Compound	Symmetry	Case	Functional	Result	experimental value
wolframite-type MnMoO4	-	-2.25% (001) biaxial strain, out-of-plane dimension fixed	MACE-MPA-0 (machine-learned potential)	strain-induced change in total energy 11.28 meV per atom; mean in-plane stress (negative in compression) -7.043 GPa	-
Zr7C3N4	R-3m	-1% uniaxial strain along [11-20]	r²SCAN	a-axis length 3.284 angstrom; c-axis length 56.36 angstrom; density 6.957 g cm⁻³; average nearest-neighbor distance 2.290 angstrom; shortest C–neighbor distance in the first coordination shell 2.281 angstrom; distance from C to its farthest first-shell neighbor 2.358 angstrom	-
EuAg	Pnma	-	HSE	mean atomic volume 31.4 Å^3/atom	volume 29.95 Å³/atom (diffraction)
CrN4TiW2	P3m1, trigonal	-1.2% (0001) biaxial strain	GGA-PBEsol	mean atomic volume 9.3 Å^3/atom	-
AlS	P-3m1	-	HSE06+D3	density 2.208 g cm⁻³; average nearest-neighbor distance 2.305 angstrom; a-axis length 3.558 angstrom; c-axis length 8.098 angstrom; average first-shell bond length around the Al site 2.305 angstrom	-
AlLa2O6Sc	C2/m, monoclinic	-	SCAN	directionally averaged hole effective mass (harmonic mean) 1.462 m_0	-
BrOSb	P4/nmm, tetragonal	+4.5% (001) biaxial strain	HSE12	average electron effective mass 0.34 m_0	-
CsI2KO6	Pm, monoclinic	-	r²SCAN	directionally averaged hole effective mass (harmonic mean) 0.790 m_0	-